Calculated properties

ordered Mg0.25Hg0.25Zn0.5S (I-42m) | r2SCAN | lowest zone-centre optic mode frequency (negative when imaginary) 52.61 cm⁻¹ | direction-averaged optical dielectric constant 5.516 | long-wavelength index of refraction (isotropic average) 2.349 | double refraction (ne − no) 0.018
ordered Cd0.5Hg0.25Zn0.25Se (Pmm2) | MACE-MPA-0 (machine-learned potential) | compression modulus 43 GPa
cesium zinc fluoride Cs2ZnF5 (P4/mmm) | LDA | formation enthalpy -2.51 eV per atom
lead cadmium telluride Pb4CdTe5 (I4/mmm) | GFN1-xTB (tight binding) | elastic stiffness c44 10.83 GPa | Voigt-Reuss-Hill Poisson ratio ν_VRH 0.320 | longitudinal sound velocity vl (polycrystalline) 3.766 km s⁻¹ | speed of sound (shear waves, polycrystal) 1.939 km s⁻¹ | elastic Debye temperature θD 208.0 K
ordered Mg0.4Cd0.6Se0.4S0.6 (Cm) | SCAN+rVV10 (remark: doubtful: it includes the strain energy of another functional's geometry) | formation enthalpy -1.07 eV per atom
ordered HgS0.8Se0.2 (Cm) | r2SCAN | formation enthalpy -0.23 eV per atom
calcium cadmium zinc selenide CaCdZn3Se5 (Imm2) | AM05 | conduction-band effective mass 0.14 m_0
zinc chromium fluoride ZnCrF6 (R-3), uniaxially strained by -1.2% along [0001] | MACE-MPA-0 (machine-learned potential) | lowest zone-centre optic mode frequency (negative when imaginary) 94.28 cm⁻¹
SnGeMoSiO6 (R3) | rVV10 | formation enthalpy -1.86 eV per atom
NaAuBaTeSe (P2) | PBEsol | conduction-band effective mass 0.46 m_0
Sr2SI2 (R-3m) | vdW-DF3-opt2 | G_VRH 11.35 GPa | Hill-averaged Young's modulus 28.58 GPa | elastic stiffness c11 45.17 GPa | elastic stiffness c12 11.89 GPa | elastic stiffness c13 10.48 GPa
ordered PbS0.4Se0.6 (R-3m) | PET-OMAD-S (machine-learned potential) (remark: without LO-TO splitting) | highest phonon wavenumber at q = 0 (without LO–TO splitting) 211 cm⁻¹
KPt2Se3 (R-3m) | PBEsol (remark: without LO-TO splitting) | highest phonon wavenumber at q = 0 (without LO–TO splitting) 230 cm⁻¹
MgSnAsP (I2_12_12_1) | r2SCAN | mean atomic volume 26.3 Å³ per atom
InAl3P3Sb (Pmm2) | HSE06 | theoretical minimum vertical band gap 1.577 eV
scandium aluminum nitride ScAl2N3 (I-4m2), at 2.5 gigapascals | r2SCAN | volume change -1.303 %
Rb2VCl3F (Immm), +2.4% uniaxial strain along [001] | r²SCAN+D3(BJ) (remark: not the ground state) | maximum site-projected spin moment 2.394 Bohr magnetons | strain-induced change in total energy 2.296 meV per atom | uniaxial stress (tension positive) 1.174 GPa
CdSc2In (C2/m) | r2SCAN | mean atomic volume 22.1 Å³ per atom
Mg2BeSTe2 (Imm2) | PBEsol | elastic Debye temperature θD 234.1 K
RbAgZnSe2 (Cmme) | HISS | theoretical energy band gap 2.89 eV
francium silver gallium fluoride Fr2AgGaF6 (Fm-3m) | HSE03 | theoretical energy band gap 4.56 eV
Ga2AlInAs3Sb (Cm), +2% biaxial strain in the (100) plane | r2SCAN | lowest zone-centre optic mode frequency (negative when imaginary) 68.84 cm⁻¹
intermetallic NiCu2Sn2 (P-6m2), +1.2% [1-100]/[0001] shear strain | r2SCAN (remark: without LO-TO splitting) | highest phonon wavenumber at q = 0 (without LO–TO splitting) 244 cm⁻¹
LaSF (P6_3/mmc) | HSE06 | theoretical energy band gap 2.88 eV [measured: LaSF (P4/nmm): band gap = 2.8 eV (optical absorption edge)]
HfTiV4 (F-43m) | r²SCAN+D3(BJ)-ATM | theoretical energy band gap 0.00 eV
tantalum antimonide TaSb2 (Immm) | HSE06 | DOS near EF (about ±0.2 eV) 0.640 states/eV per atom
BaZnAsI (R-3m) | PET-OMat-S+D3(BJ) (machine-learned potential) | G_VRH 12.51 GPa | Hill-averaged Young's modulus 31.90 GPa | elastic stiffness c11 46.70 GPa | elastic stiffness c12 13.93 GPa | elastic stiffness c13 13.46 GPa | elastic stiffness c33 38.09 GPa
Cd2HgS2Te (Imm2), (010) in-plane biaxial strain of -1.5% | Stillinger-Weber (force field) | mean atomic volume 27.0 Å³ per atom
Zr3C2As (P6_3/mmc) | r2SCAN | mean atomic volume 15.3 Å³ per atom
2H-WSe2 (P63/mmc), +1.8% shear strain between [11-20] and [0001] | LDA | strain-induced change in total energy 0.418 meV per atom | shearing stress (τ) 0.378 GPa
lithium tantalum fluoride LiTaF6 (C2/m), lattice fixed to that of LiVF6 | PBEsol | low-frequency dielectric constant 6.0
tantalum molybdenum aluminum carbide Ta3Mo3Al2C4 (P-3m1) | PBEsol | mean atomic volume 12.6 Å³ per atom